DFT results

With TM, we obtain for Ni₂Cu₃ (space group No. 166) (remark: doubtful: it includes the strain energy of another functional's geometry) a formation energy of 0.01 eV/atom.
With PET-OMat-S (machine-learned potential), we obtain for ordered Ga₀.₂In₀.₈As₀.₆P₀.₄ (space group No. 160) (at 2 GPa) a lowest optical phonon at the zone centre (negative if imaginary) of 32.13 cm⁻¹.
With MACE-MPA-0 (machine-learned potential), we obtain for Al₃BP₃As (space group No. 25) (+1.5% biaxial strain in the (001) plane, other dimensions held) an energy relative to the unstrained cell of 4.986 meV/atom and a mean in-plane stress, positive in tension of 2.742 GPa.
Calculations on YWN₃ (space group No. 6) (-1.2% biaxial strain in the (001) plane) with r²SCAN yield a volume of 15.1 Å³/atom.
With PBEsol, we obtain for ordered Ga₀.₈Al₀.₂Sb (space group No. 160) an elastic Debye temperature of 260.6 K.
Calculations on NiAgCu3 (space group Imm2) (-3% biaxial strain in the (001) plane) with r²SCAN yield a lowest optical phonon at the zone centre (negative if imaginary) of 99.38 cm⁻¹.
Calculations on Zr2NS (space group P63/mmc) with r²SCAN yield a density of 6.326 g/cm³, a mean distance to the nearest neighbour of 2.384 Å, a lattice constant a of 3.407 Å, a lattice constant c of 11.93 Å and a mean distance from the N site to its 6 nearest neighbours of 2.284 Å.
Calculations on LaRhIn2 (space group Cmcm) with r2SCAN+SOC yield a density of states within about 0.2 eV of the Fermi level of 0.414 states/eV per atom.
Calculations on NbNi₂ (space group No. 63) (+1.6% biaxial strain in the (001) plane, other dimensions held) with SevenNet-0 (machine-learned potential) yield a lowest optical phonon at the zone centre (negative if imaginary) of 95.15 cm⁻¹.
Calculations on GdSnN (space group P4/nmm) (at 0.5 GPa) with HSE06 (remark: without LO-TO splitting) yield a highest zone-center phonon frequency of 528 cm-1.
Calculations on ordered In₀.₈Ga₀.₂P₀.₆Sb₀.₄ (space group No. 160) (+1.6% biaxial strain in the (11-20) plane) with PBEsol yield a lowest optical phonon at the zone centre (negative if imaginary) of 26.91 cm⁻¹.
With HSE06, we obtain for WC-type MoN (space group P-6m2) (+1.2% shear strain between [11-20] and [0001]) a density of states within about 0.2 eV of the Fermi level of 0.440 states/eV per atom, a mean Fermi velocity of 7.705 10⁵ m/s, an energy relative to the unstrained cell of 0.645 meV/atom and a shear stress of 1.835 GPa.
With r²SCAN, we obtain for ScPS₂ (space group No. 8) a transverse speed of sound in a polycrystal of 2.386 km/s and an elastic Debye temperature of 273.5 K.
With r²SCAN, we obtain for Li2Mg2TlGaO6 (space group C2) (remark: without LO-TO splitting) a highest zone-center phonon frequency of 598 cm-1.
Experimentally, TiTe2 (P-3m1) has a band gap of 0 eV (metallic, no gap). With HSE06, we obtain for TiTe2 (space group Pbcn) a theoretical band gap of 0.00 eV.
Calculations on ordered In₀.₂₅Ga₀.₇₅Sb (space group No. 8) with PBEsol yield a shear modulus (Hill average) of 27.43 GPa, a Young's modulus (Hill average) of 69.29 GPa, a Poisson's ratio (Hill average) of 0.263, a Vickers hardness (empirical estimate) of 4.142 GPa, a longitudinal speed of sound in a polycrystal of 3.900 km/s and a transverse speed of sound in a polycrystal of 2.211 km/s.